{"formula": "CsCl-type ScCu", "case": "cell parameters taken from ScPt", "xc": "GGA-PBEsol", "electrical resistivity at 300 K [micro-ohm cm]": 25.8}
{"formula": "TaNb", "sg": "P4/nmm", "xc": "GGA-PBEsol", "bulk modulus [GPa]": 196}
{"formula": "cubic perovskite caesium calcium fluoride", "sg": "Pm-3m", "xc": "optB88-vdW", "electron effective mass [mₑ]": 0.45}
{"formula": "cubic LaZn", "sg": "Pm-3m", "case": "-0.5% (110) biaxial strain", "measured": "unstrained LaZn (Pm-3m): volume 26.37 Å³/atom (diffraction)", "xc": "revPBE", "volume per atom [Å³ per atom]": 27.3}
{"formula": "B2 ZrRu", "sg": "Pm-3m", "xc": "GGA-PBEsol", "c44 [GPa]": 67.83, "Drude plasma energy ħω_p averaged over directions [eV]": 4.959, "ρ0λ averaged over transport directions [10⁻¹⁶ Ω m²]": 15.74, "VRH Poisson's ratio": 0.313, "polycrystalline longitudinal sound velocity [km/s]": 5.745, "aggregate shear-wave velocity VS [km/s]": 2.996}
{"formula": "B2 TiRu", "case": "+1% (110) biaxial strain", "xc": "DFT-LDA", "electronic DOS in a window of about ±0.2 eV centered on the Fermi energy [states/eV per atom]": 0.265, "mean magnitude of the group velocity on the Fermi surface [10⁵ m/s]": 7.195, "Drude plasma energy ħω_p averaged over directions [eV]": 4.973, "ρ0λ averaged over transport directions [10⁻¹⁶ Ω m²]": 14.31}
{"formula": "antifluorite K2Se", "sg": "Fm-3m", "xc": "GGA-PBEsol", "shear modulus (VRH average) [GPa]": 8.82, "E_Hill [GPa]": 22.76, "c11 [GPa]": 31.42, "c12 [GPa]": 11.35, "c44 [GPa]": 8.10}
{"formula": "rhombohedral cadmium dichloride (CdCl2)", "sg": "R-3m", "case": "+2.4% [11-20] uniaxial strain, lateral dimensions fixed", "xc": "PET-MAD-S 1.6+D3(BJ) (machine-learned potential)", "energy difference ΔE with respect to the unstrained lattice [meV/atom]": 2.509, "axial stress under uniaxial loading (tensile positive) [GPa]": 1.318}
{"formula": "tetragonal Ti2MoCN2", "sg": "I4mm", "xc": "r²SCAN", "density ρ [g/cm^3]": 6.486, "mean distance to the closest neighbouring atom [Å]": 2.092, "lattice parameter a [Å]": 3.025, "lattice parameter c [Å]": 12.97, "avg. NN distance at the Mo site (6 neighbors) [Å]": 2.159}
{"formula": "aluminium arsenide (AlAs)", "measured": "thermal conductivity 0.91 W/(cm K)", "xc": "PET-MAD-S 1.6 (machine-learned potential)", "average lattice thermal conductivity at room temperature [W/(m K)]": 90.17, "κl,avg (300 K, no isotope scattering) [W/(m K)]": 90.17}
{"formula": "ZnTe", "sg": "F-43m", "measured": "volume 28.22 Å³/atom (diffraction)", "xc": "RPBE", "volume per atom [Å³ per atom]": 30.9}
{"formula": "cubic lithium iodide", "case": "pressurized to 2 GPa", "measured": "LiI (Fm-3m) at ambient pressure: band gap 5.9 eV", "xc": "PBEsol+SOC", "calculated minimum vertical band gap [eV]": 4.112}